Calculated properties

Q: What does PBEsol give for C4 Ge1 Si4 Sn1 (Imm2) ((001) in-plane biaxial strain of +1.5%)?
A: The volume is 13.2 Å³/atom.

Task: estimate the PET-MAD-S 1.6 (machine-learned potential) result for Al2 In1 Sb3 (P3m1).
Answer: volume 31.2 Å³/atom

Experimentally, unstrained Ga1 K2 Na1 P2 (Ibam) has a volume of 25.56 Å³/atom (diffraction).
Q: What does PET-OMAD-S (machine-learned potential) give for Ga1 K2 Na1 P2 (Ibam) (uniaxial strain ∥ [010]: +1.5%)?
A: The volume is 25.2 Å³/atom.

Task: estimate the PET-OMAD-S (machine-learned potential) result for TaMo3N4 (P2/m) (+0.75% uniaxial strain along [001]).
Answer: volume 10.0 Å³/atom